Computed values

## SnGe$_{3}$TeSe$_{2}$S (Pm, monoclinic), 3/3 SL
rev-vdW-DF2 results
volume per atom: 25 Å³ per atom

## MgCdGe2As4 (I-4), 1 + 1 superlattice
DFT-r2SCAN results
ρ$_{calc}$: 4.840 g/cc
mean distance to the closest neighbouring atom: 2.489 Å
unit-cell parameter a: 5.969 Å
lattice parameter c: 11.20 Å
mean bond length at the Cd site for 4-fold coordination: 2.654 Å
mean bond length at the Mg site for 4-fold coordination: 2.607 Å

## CsSnClIBr (Pmmm, orthorhombic), 1/1 SL
AM05 results
ΔH$_{f}$: -1.3 eV/atom

## C, two-dimensional structure, 2L, θ = 0°, C-over-hollow registry
DFT-PBEsol results
remark: doubtful
vacuum work function: 4.4 eV

## HfZrTi$_{2}$N$_{4}$ (P2/m, monoclinic), 2/2 SL
DFT (LDA) results
DOS near E$_{F}$ (about ±0.4 eV): 0.370 states/eV per atom

## Al$_{4}$PAs$_{2}$Sb (Amm2, orthorhombic)
DFT-r2SCAN results
volume per atom: 24 Å³ per atom

## Bi$_{2}$Se$_{2}$Te, two-dimensional structure, parallel-stacked bilayer, Se on top of Bi
PBE+D3(BJ) results
unit-cell parameter a: 4.203 Å
mean distance to the closest neighbouring atom: 2.939 Å
separation of the outermost nuclei along the surface normal: 17.38 Å
center-to-center interlayer distance: 10.08 Å

## ZrWN2 (P-3m1)
DFT-r2SCAN results
DOS near E$_{F}$ (about ±0.4 eV): 0.317 states/eV per atom

## Sc$_{2}$TaNbO$_{8}$ (P$\bar{1}$, triclinic), 2/2 SL
DFT-PBE results
remark: doubtful
effective mass of electrons: 2.14 m₀

## AlGaN$_{2}$ (P3m1, trigonal), 1/1 SL
GLLB-SC results
harmonic mean of the directional hole effective masses: 0.761 m₀

## GeSSe, two-dimensional structure, two monolayers stacked with a 180° twist, sulfur above selenium
DFT (LDA) results
remark: doubtful
vacuum work function: 5.7 eV

## HfTiSe$_{2}$TeS (P3m1, trigonal), 2/2 SL
r2SCAN+D3(BJ) results
ΔH$_{f}$: -1.4 eV/atom

## ZrSSe, two-dimensional structure, parallel-stacked bilayer, S on top of Zr
DFT (LDA) results
calculated electronic band gap: 0.3 eV

## BaSrO4 (Pmmn), 2 + 2 superlattice
DFT-r2SCAN results
volume per atom: 15 Å³ per atom

## face-centered cubic Pd
AM05 results
volume per atom: 15 Å³ per atom
lab value: volume = 14.71 Å³/atom (diffraction)

## CoCuP$_{4}$ (P$\bar{1}$, triclinic)
MACE-MPA-0 (machine-learned potential) results
volume per atom: 14 Å³ per atom

## InGaSb$_{2}$ (P3m1, trigonal)
PET-OMat-S (machine-learned potential) results
volume per atom: 33 Å³ per atom

## FePdNiPt (P4/mmm, tetragonal), 2/2 SL
DFT (LDA) results
remark: doubtful: it includes the strain energy of another functional's geometry
ΔH$_{f}$: 0.0 eV/atom

## Ru2Ni (P-3m1)
PET-OMat-S (machine-learned potential) results
ΔH$_{f}$: 0.1 eV/atom

## PdNiSiGe (Pm, monoclinic), 1/1 SL
DFT (LDA) results
volume per atom: 14 Å³ per atom

## In2PAs (P-4m2)
DFT-PBEsol results
volume per atom: 27 Å³ per atom

## BiSbTe$_{3}$, two-dimensional structure
r2SCAN+D4 results
remark: doubtful
VBM depth below vacuum: 5.2 eV

## Ti$_{4}$Ag$_{2}$LiCu (P4mm, tetragonal), 1/1 SL
MACE-MPA-0 (machine-learned potential) results
ΔH$_{f}$: -0.1 eV/atom

## MgSnSe$_{2}$ (Pm, monoclinic)
SevenNet-l3i5 (machine-learned potential) results
volume per atom: 30 Å³ per atom